Compound	Symmetry	Case	Method	Remark	Calculated Eg (direct) [eV]	lab value
GeSi3O8	No. 143	(11-20) biaxial strain, ε = -2%	PBE0@PBE	-	7.508	-
zinc-blende GaP	F-43m	-	PBEsol	-	1.484	smallest direct gap 2.78 eV (zincblende, 300 K)
SiSn	No. 166	-	HSE06@PBE	-	0.964	-
ScBN2	Pmm2	-	HSE06	-	1.889	-
silver tantalum niobium oxide (Ag2TaNbO6)	No. 146	(11-20) biaxial strain, ε = +1.6%	LDA	-	1.886	-
anatase-type SnO2	-	(100) biaxial strain, ε = -1.5%	GW (G₀W₀@PBE)	-	3.807	SnO2 (P42/mnm): band gap 3.6 eV (n-type)
sodium lithium fluoride (NaLi2F3)	No. 71	P = 3 GPa	PBE+D3(BJ)	-	7.973	-
PbSi5N8	R-3m	+1.5% biaxial strain in the (0001) plane	PBE	-	0.964	-
thallium gold sulfide (Tl4Au6S5)	No. 157	-	HSE06	-	1.531	-
ZrSiO4	P-4m2	-	PBEsol	-	2.354	-
K2Na2GeSe4	No. 70	-	HSEsol	-	2.341	-
aluminum gallium nitride (Al3GaN4)	No. 221	(001) biaxial strain, ε = +2.25%	PBEsol	-	1.648	Al3GaN4 (alloy, P63mc): band gap 5.2 eV (film, doped, 295 K, photoluminescence)
HfSiO4	No. 51	lattice parameters set to GeSiO4 values	PBE	-	4.622	-
lithium zinc phosphide (LiZnP)	No. 216	+0.5% uniaxial strain parallel to [001]	HSE06@PBE	-	2.643	-
cubic perovskite CsCaCl3	No. 221	(110) biaxial strain, ε = -3%	HSEsol	-	6.694	-
gamma-HMnO2	No. 14	-	PBE+U	-	1.778	-
lithium yttrium bismuth sulfide (Li2YBiS4)	No. 12	-	GW (G₀W₀@PBEsol)	-	3.309	-
titanium oxide (TiO2)	No. 180	-	GW (G₀W₀@PBE)	-	5.687	TiO2 (anatase, I41/amd): smallest direct gap 3.5 eV
hafnium titanium zirconium oxide (HfTiZr2O8)	No. 121	(001) biaxial strain, ε = +1.5%	WC	-	3.503	-
orthorhombic GeS	No. 62	-1.5% biaxial strain in (100), no Poisson relaxation	HSE06@PBE	-	1.507	unstrained GeS (Pnma): smallest direct gap 1.7 eV (single crystal, 20 K, photoreflectance)
aluminum indium gallium sulfide (Al2InGaS6)	No. 187	lattice parameters set to Sc2InGaS6 values	PBEsol	doubtful: the gap is so narrow that the bands may be crossed or inverted	0.058	-
HfZrTi2O8	C2/m	-1% biaxial strain in the (100) plane	PBEsol	-	2.163	-
Sc8InGaAl2N12	No. 2	(001) biaxial strain, ε = -1.5%	r2SCAN	-	1.192	-
rubidium sodium oxide (RbNaO)	No. 129	-	PBE0@PBE	-	2.993	-
scheelite SrWO4	I41/a	at 8 GPa	HSE06	-	5.837	-
SiGe	No. 8	(001) biaxial strain, ε = -1.6%	PBE	-	0.597	-
rhombohedral BaTiO3	-	(0001) biaxial strain, ε = +2.4%	GW (G₀W₀@LDA)	-	4.933	unstrained BaTiO3 (tetragonal, P4mm): smallest direct gap 3.05 eV (single crystal, 298 K, from k^2 extrapolation, optical absorption edge)
Ca3PCl3	No. 221	[110], [001] shear strain component = +2.4%	PBEsol	-	1.586	-
Cd3SSeTe	Imm2	-	PBE+D3(BJ)	-	0.500	-
indium gallium aluminum oxide (In2GaAlO6)	No. 146	-	WC	-	2.151	-
hafnium zirconium oxide (HfZr3O8)	No. 111	-3% biaxial strain in (110), no Poisson relaxation	HSE06	-	5.790	-
Zr4SSe7	-	sheet, isotropic in-plane strain of +3%	GFN1-xTB (tight binding)	-	0.753	-